DFT results

When PbF2 (Fm-3m) is measured, the volume is 17.38 Å³/atom (diffraction). According to r2SCAN, PbF2 (P63/mmc) has a cell volume per atom of 14.9 A^3/atom.

At the r2SCAN level, tetragonal BaTi5GaN2 (I4mm, #107) shows a cell volume per atom of 15.6 A^3/atom.

According to r2SCAN, tetragonal Sr2Zn2SiN4 (I-42m, #121) has a cell volume per atom of 16.2 A^3/atom.

At the r2SCAN+U level, rhombohedral NiInO3 (R3, #146) shows a cell volume per atom of 10.8 A^3/atom.

At the r2SCAN level, monoclinic TiRu2O6 (C2/m, #12) (spin-restricted) shows a cell volume per atom of 10.2 A^3/atom.

Measurements on NO2 (P21/c) find a volume of 13.54 Å³/atom (228 K, diffraction). According to rev-vdW-DF2, monoclinic NO2 (P21, #4) has a cell volume per atom of 13.0 A^3/atom.

At the r2SCAN level, Sc3NbC2O2 (P4/mmm) shows a cell volume per atom of 11.4 A^3/atom.

At the r2SCAN level, monoclinic InTa3N6 (P21/m, #11) shows a cell volume per atom of 10.6 A^3/atom.